CdGeP2 chalcopyrite, Sn_Ge, 1 out of 8 by HSE06 hybrid DFT -> theoretical largest spacing between adjacent energy levels near the Fermi level 1.611 eV, theoretical HOMO-LUMO energy gap ΔE_HL 1.611 eV; vs expt.: undoped CdGeP2 (I-42d): band gap 1.72 eV